Simulation summary

Formula & Symmetry & System & Method & Result \\
\hline
La3PBr3 & I4132 & - & r2SCAN & volume 31.5 Å³ per atom \\
cubic Rb$_{3}$Pt$_{4}$Tl$_{4}$(1 1 0) surface & #217 & - & RPBE & surface energy per unit area 0.15 J/m2 \\
tetragonal Li$_{2}$MgAl$_{5}$ & #139 & - & r2SCAN & net spin moment 0.00 Bohr magnetons per atom \\
orthorhombic Y$_{2}$AsO & #59 & pH: 7 & a Pourbaix diagram (r²SCAN, with tabulated energies of ions and oxides) & energy above the Pourbaix hull at pH = 7 and E = 1.23 V 3.92 eV per atom; dissolved plus gaseous atom fraction on an O- and H-free basis (pH = 7, E = 1.23 V) 33 %; volume of oxygen-bearing solid decomposition products relative to the original volume at 1.23 V and pH 7 0.9 \\
SrZn(SeO3)2 & P21/c & - & DD-r²SCANH with spin-orbit coupling & DD-r2SCANH minimum direct gap minus fundamental gap 0.05 eV \\
monoclinic Ba$_{16}$Mn$_{7}$VO$_{32}$ & #8 & - & r²SCANh & theoretical density 6.33 g cm⁻³; E$_{hull}$ (compound itself excluded from the hull) 32 meV/atom \\
monoclinic Sr$_{3}$AlGe$_{2}$(0 0 1) surface & #12 & - & r2SCAN & surface energy per unit area 0.51 J/m2 \\
Pd2B & Pnnm & (010) surface & PBEsol & surface energy per unit area 1.86 J/m2 \\
tetragonal AgCuCdGeSe$_{4}$ & #82 & - & HSE06 & theoretical direct band gap 0.78 eV; theoretical E$_{gap}$ with SO coupling 0.69 eV \\
orthorhombic Rb$_{2}$ZnAlF$_{7}$ & #74 & - & r²SCAN+U, scaled to measurement & photoluminescence (PL) emission energy of divalent manganese from r2SCAN with a Hubbard U correction 2.30 eV \\
tetragonal CuC$_{2}$H$_{4}$SI & #85 & - & r²SCAN+rVV10 & formation energy from the elements -0.16 eV per atom \\
orthorhombic Ni$_{4}$Pd & #71 & - & r2SCAN & net spin moment 0.68 Bohr magnetons per atom \\
rhombohedral Bi$_{2}$MgTe$_{4}$ & #166 & - & r2SCAN & theoretical density 6.70 g cm⁻³; E$_{hull}$ (compound itself excluded from the hull) 21 meV/atom; cohesive energy (E$_{coh}$) 2.66 eV per atom \\
tetragonal LaTh$_{4}$N$_{5}$ & #87 & - & r²SCAN+rVV10 & net spin moment 0.00 Bohr magnetons per atom \\
rhombohedral Ti$_{8}$C$_{4}$N & #166 & - & r2SCAN & theoretical density 4.67 g cm⁻³; E$_{hull}$ (compound itself excluded from the hull) 15 meV/atom; cohesive energy (E$_{coh}$) 6.60 eV per atom; electronic density of states at the Fermi level N(E$_{F}$) 0.39 per eV per atom \\
monoclinic BeSiAsP & #9 & - & evGW0 from r²SCAN & E$_{g}$^dir (evGW₀) 2.03 eV \\